DFT results

compound, space group, functional, result, measured
Ti2Pt2In, P4/mbm, r²SCAN, plasma frequency 4.06 eV; rms Fermi velocity 4.04 ×10⁵ m/s; resistivity times mean free path 14.0 ×10⁻¹⁶ Ω m²; lowest plasma frequency 2.76 eV; highest plasma frequency 5.84 eV; resistivity times mean free path along best axis 8.24 ×10⁻¹⁶ Ω m², -
La8Rh2C, C2/m, r²SCAN, field gradient Vzz (Rh) -9.29 ×10²¹ V/m²; field gradient's asymmetry (Rh) 0.78; field gradient Vzz (C) -0.18 ×10²¹ V/m²; field gradient's asymmetry (C) 0.85, -
PdPtAg2, P63/mmc, r²SCAN, interband ε2 (3 eV) 10; interband ε2 (5 eV) 4.9, -
double perovskite Cs2TlAgBr6, -, HSE06, calculated band gap 0.00 eV, band gap = 0.95 eV
ordered ZnTe0.5Se0.5, I-42d, GW (G0W0@r2SCAN), calculated band gap 2.57 eV, "ZnTe0.5Se0.5 (alloy, F-43m): band gap = 2.3 eV"
SrTcF6, R-3, r2SCAN shifted to the HSE06 gap, refractive index at long wavelengths 1.62; electronic permittivity 2.64; refractive index at 589 nm 1.64; birefringence at long wavelengths 0.052; birefringence at 589 nm 0.055; Abbe number 59, -
(NH4)2S2O8, P21/c, r2SCAN+rVV10, distance to the next valence band 0.00 eV, -
Rb2CaUS4, P2/m, HSE06, calculated least direct gap 2.62 eV, -
LaIn, Pmma, r²SCAN, states at the Fermi level per eV per atom of its element (La 5d) 0.54; states at the Fermi level per eV per atom of its element (La 4f) 0.039; states at the Fermi level per eV per atom of its element (In 5s) 0.012; states at the Fermi level per eV per atom of its element (In 5p) 0.11, -
TiFeAl, Pnma, r²SCAN, "electrons per atom (filled shells, Ti 3d) 3.0; band centre from the Fermi level (filled shells, Ti 3d) -1.93 eV; electrons per atom (filled shells, Fe 3d) 6.9; band centre from the Fermi level (filled shells, Fe 3d) -2.37 eV; electrons per atom (filled shells, Al 3p) 2.5; band centre from the Fermi level (filled shells, Al 3p) -3.16 eV", -
K2AgAlAs2, Ibam, r2SCAN+rVV10, volume 24.7 Å³/atom, -
Ca2PdNbO6, P21/m, r²SCAN, electron mass (along [101]) 0.84 m_e; electron mass (along b) 1.2 m_e; electron mass (at 3° from [10−1]) 22 m_e, -
La2Ir3PtSb4, P-4m2, r²SCAN, mean interband ε2 from 800 to 2500 nm 26, -
KMnGeF5, C2/c, r2SCAN+U, nearest neighbours (Ge–F) 1.92 Å; nearest neighbours (Mn–F) 2.11 Å; nearest neighbours (K–F) 2.56 Å, -
HfPdCuAl, F-43m, r²SCAN, wavelength (dip in reflectance) 470 nm; reflectance (dip in reflectance) 33 %, -
MgRhF6, P312, r²SCAN, mean Bader basin volume (Mg) 4.6 Å³; mean Bader basin volume (Rh) 10.3 Å³; mean Bader basin volume (F) 13.0 Å³, -